Computed values

| formula | space group | case | experimental value | functional | remark | result |
|---|---|---|---|---|---|---|
| platinum palladium silicide (PtPdSi) | I4̄m2 | cobalt dopant on a palladium site, 1 out of 8 | - | DFT (PBEsol) | - | near-Fermi-level density of states (DOS, window half-width ≈ 0.4 eV) 0.373 states/eV per atom |
| Ti-Mo-Al compound Ti₂MoAl | Fm3̄m | - | - | DFT-LDA | - | near-Fermi-level density of states (DOS, window half-width ≈ 0.4 eV) 0.687 states/eV per atom |
| W-Mo-Ru compound W₃Mo₂Ru | Amm2 | - | - | r2SCAN meta-GGA | - | near-Fermi-level density of states (DOS, window half-width ≈ 0.4 eV) 0.792 states/eV per atom |
| CuAu-type BiNa | - | zirconium dopant on a sodium site, 1 out of 16 | - | DFT (PBE) | - | near-Fermi-level density of states (DOS, window half-width ≈ 0.4 eV) 0.403 states/eV per atom |
| Ge₂MoSi₂W | Cmmm | antimony dopant on a germanium site, 1 out of 12 | - | DFT (PBE) | - | near-Fermi-level density of states (DOS, window half-width ≈ 0.4 eV) 0.215 states/eV per atom |
| AsCaSbZn₂ | P3m1 | neutral vacancy on the zinc sublattice (4-fold site), 30 atoms per supercell | - | r2SCAN meta-GGA | - | near-Fermi-level density of states (DOS, window half-width ≈ 0.4 eV) 0.162 states/eV per atom |
| MoSe₂Te₂Ti | P3m1 | neutral vacancy on the tellurium sublattice (next to 3 Ti), 24 atoms per supercell | - | DFT-LDA | - | near-Fermi-level density of states (DOS, window half-width ≈ 0.4 eV) 0.282 states/eV per atom |
| GaInPSb | R3m | lead dopant on an indium site, 1 out of 7 | - | WC | - | near-Fermi-level density of states (DOS, window half-width ≈ 0.4 eV) 0.179 states/eV per atom |
| L12 MnNi₃ | Pm3̄m | cobalt dopant on a manganese site, 1 out of 8 | - | DFT (PBE) | doubtful: the average over energy may be far from the value at the Fermi level itself, and can even change the other way | near-Fermi-level density of states (DOS, window half-width ≈ 0.4 eV) 1.036 states/eV per atom; DOS spin polarization near EF -19.72 % |
| B2 AlIr | - | - | - | DFT (PBE) | doubtful | near-Fermi-level density of states (DOS, window half-width ≈ 0.4 eV) 0.252 states/eV per atom |
| monoclinic NbTe₂(010) surface | C2/m | t_film = 3.6 Å | - | r2SCAN meta-GGA | - | near-Fermi-level density of states (DOS, window half-width ≈ 0.4 eV) 0.716 states/eV per atom |
| B₂Fe₄MnSi | I4/mcm | - | - | DFT (PBEsol) | - | near-Fermi-level density of states (DOS, window half-width ≈ 0.4 eV) 0.886 states/eV per atom; DOS spin polarization near EF -20.67 %; maximum atom-resolved spin moment 1.918 μ_B |
| titanium niobium silicide (Ti₃NbSi₄) | Pmmm | - | - | DFT (PBEsol) | - | near-Fermi-level density of states (DOS, window half-width ≈ 0.4 eV) 0.597 states/eV per atom |
| CGe₅ | P6̄2m | arsenic dopant on a carbon site, dopant: As, 25% | - | DFT (PBE) | doubtful | near-Fermi-level density of states (DOS, window half-width ≈ 0.4 eV) 0.179 states/eV per atom |
| TaNbAsP | Imm2 | Ge substituting for As, 1 in 9 | - | DFT (PBEsol) | - | near-Fermi-level density of states (DOS, window half-width ≈ 0.4 eV) 0.248 states/eV per atom |
| AlB2-type MnB2 | P6/mmm | - | ordered moment 2.6 μB (powder, for Mn, neutron diffraction) | revTPSS | - | near-Fermi-level density of states (DOS, window half-width ≈ 0.4 eV) 0.223 states/eV per atom; maximum atom-resolved spin moment 2.413 μ_B |
| zirconium cobalt hydride (ZrCoH₃) | Cmcm | nickel dopant on a cobalt site, dopant: Ni, 25% | - | DFT (PBE) | - | near-Fermi-level density of states (DOS, window half-width ≈ 0.4 eV) 0.390 states/eV per atom; DOS spin polarization near EF -6.31 %; M_tot per cell 1.81 μ_B; maximum atom-resolved spin moment 0.579 μ_B |
| indium aluminum carbide (InAl₃C₃) | P6̄m2 | neutral aluminum interstitial, 28 atoms per supercell | - | WC | - | near-Fermi-level density of states (DOS, window half-width ≈ 0.4 eV) 0.148 states/eV per atom |
| ordered Zr₀.₅Ti₀.₅Se₂ | P2/m | (100) biaxial strain, ε∥ = +2.4% | - | DFT-LDA | - | near-Fermi-level density of states (DOS, window half-width ≈ 0.4 eV) 0.247 states/eV per atom |
| indium cadmium tin oxide (In₂CdSnO₄) | Pmm2 | - | - | DFT (PBEsol) | - | near-Fermi-level density of states (DOS, window half-width ≈ 0.4 eV) 0.185 states/eV per atom |
| hafnium zirconium nitride (HfZrN) | Pmn2₁ | oxygen dopant on a nitrogen site, 1 out of 8 | - | DFT (PBEsol) | - | near-Fermi-level density of states (DOS, window half-width ≈ 0.4 eV) 0.452 states/eV per atom |
| ordered InSb₀.₂₅As₀.₇₅ | I4̄2m | - | - | r²SCAN+SOC | - | near-Fermi-level density of states (DOS, window half-width ≈ 0.4 eV) 0.400 states/eV per atom |
| tantalum niobium nitride (Ta₂NbN₃) | P6̄2c | zirconium dopant on a tantalum site (6-fold site), 1 out of 12 | - | r2SCAN meta-GGA | - | near-Fermi-level density of states (DOS, window half-width ≈ 0.4 eV) 0.092 states/eV per atom |
| SrCa2Cu3O6 | P2/m | N substituting for O (site 1 of 2), 1 in 12 | - | PBE+D3 | - | near-Fermi-level density of states (DOS, window half-width ≈ 0.4 eV) 0.315 states/eV per atom |